Simulation summary

crystal  symmetry  system  theory  theoretical energy gap [eV]  experiment
Ga4TeSe3  Pm  -  evGW0@r²SCAN  1.42  -
chalcopyrite copper indium sulfide  I-42d  at 4.5 GPa  PBEsol0  1.92  CuInS2 (chalcopyrite, I-42d) at ambient pressure: band gap = 1.55 eV (single crystal, 4.2 K, photoluminescence)